wakefieldite (cerium orthovanadate) by optB86b-vdW => lattice constant a 7.308 Å, lattice constant c 6.452 Å [lab value: a = 7.399, c = 6.496 Å (zircon)]
beryllium hexaaluminate (space group P21/c, no. 14) by r²SCAN => lattice constant a 8.923 Å, lattice constant b 13.818 Å, lattice constant c 9.552 Å, cell angle β 90.03 degrees
caesium tetrachloromercurate (space group Pnma, no. 62) by rVV10 => lattice constant a 9.914 Å, lattice constant b 7.452 Å, lattice constant c 13.144 Å [lab value: a = 9.82, b = 7.607, c = 13.422 Å (orthorhombic, 300 K, powder XRD, on the paper's own axes)]
Ba2In2Se5 (space group Pbca, no. 61) by GGA-PBE => lattice constant a 12.491 Å, lattice constant b 13.864 Å [lab value: a = 12.225, b = 13.657, c = 13.182 Å (diffraction, on the paper's own axes)]
celestine (strontium sulphate) (space group Pnma, no. 62) by B3LYP => lattice constant a 8.427 Å, lattice constant b 5.490 Å, lattice constant c 6.961 Å [lab value: a = 8.354, b = 5.346, c = 6.867 Å (single crystal, single-crystal X-ray diffraction, on the paper's own axes)]
chalcopyrite zinc tin diarsenide by optB86b-vdW => lattice constant a 5.883 Å, lattice constant c 11.824 Å [lab value: a = 5.851, c = 11.704 Å (chalcopyrite, 298 K)]
CsCl-type PdIn by HSE => lattice constant a 3.270 Å [lab value: a = 3.249 Å (B2)]
hexagonal Pd2Ge (space group P-62m) by optB88-vdW => lattice constant a 6.760 Å, lattice constant c 3.509 Å [lab value: a = 6.712, c = 3.408 Å (Fe2P type)]
strontium tantalum gallium silicate (space group P321, no. 150) by B3LYP => lattice constant a 8.413 Å, lattice constant c 5.113 Å [lab value: a = 8.293, c = 5.078 Å (diffraction)]
rock-salt YSb (space group Fm-3m) by rVV10 => lattice constant a 6.246 Å [lab value: a = 6.165 Å (diffraction)]
Ti2AlC MAX phase by SCAN => lattice constant a 3.053 Å, lattice constant c 13.663 Å [lab value: a = 3.062, c = 13.668 Å (X-ray diffraction refinement)]
Ti2GeC MAX phase (space group P63/mmc) by optB88-vdW => lattice constant a 3.095 Å, lattice constant c 12.927 Å [lab value: a = 3.078, c = 12.934 Å (298 K)]
RbCu2VS4 (space group Ama2) by BLYP => lattice constant a 7.787 Å, lattice constant b 19.217 Å, lattice constant c 5.553 Å [lab value: a = 7.382, b = 18.187, c = 5.413 Å (293 K, diffraction, on the paper's own axes)]
Pb3Bi(PO4)3 (space group Cc, no. 9) by SCAN => lattice constant a 10.388 Å, lattice constant b 14.665 Å, lattice constant c 8.992 Å, cell angle β 125.22 degrees
Nd3Ga3Ge2O10S3 (space group P-62c) by r²SCAN+rVV10 => lattice constant a 10.014 Å, lattice constant c 7.333 Å [lab value: a = 10.016, c = 7.337 Å (hexagonal, single crystal)]
Heusler Rh2MnSn (space group Fm-3m) by r²SCAN+rVV10 => lattice constant a 6.230 Å [lab value: a = 6.242 Å (diffraction)]
diamond cubic elemental tin by SCAN => lattice constant a 6.544 Å [lab value: a = 6.49 Å (α (grey, cubic))]
alpha-Zn3P2 (space group P42/nmc) by r²SCAN-L => lattice constant a 8.062 Å, lattice constant c 11.348 Å [lab value: a = 8.113, c = 11.47 Å (tetragonal, Zn3P2 type (D5_9), single crystal, single-crystal X-ray diffraction)]
Hg3AsS4Cl (space group P63mc, no. 186) by r²SCAN+D3 => lattice constant a 7.487 Å, lattice constant c 8.974 Å [lab value: a = 7.451, c = 9.003 Å (hexagonal)]
TiB (space group Pnma) by vdW-DF3-opt2 => lattice constant a 6.083 Å, lattice constant b 3.041 Å, lattice constant c 4.540 Å [lab value: a = 6.12, b = 3.06, c = 4.56 Å (diffraction, on the paper's own axes)]
CeCo3B2 (space group P6/mmm) by revPBE+D3 => lattice constant a 4.976 Å, lattice constant c 2.975 Å [lab value: a = 5.058 Å (298 K)]
Hf5Sn3 (space group P63/mcm, no. 193) by HSE => lattice constant a 8.411 Å, lattice constant c 5.709 Å [lab value: a = 8.39 Å (Mn5Si3 type)]
KSi2P3 (space group C2/c, no. 15) by BLYP => lattice constant a 10.395 Å, lattice constant b 10.395 Å, lattice constant c 21.689 Å, cell angle β 96.91 degrees
Ta5Ge3 (space group I4/mcm) by optB88-vdW => lattice constant a 6.662 Å, lattice constant c 12.071 Å [lab value: a = 6.599, c = 12.01 Å (α)]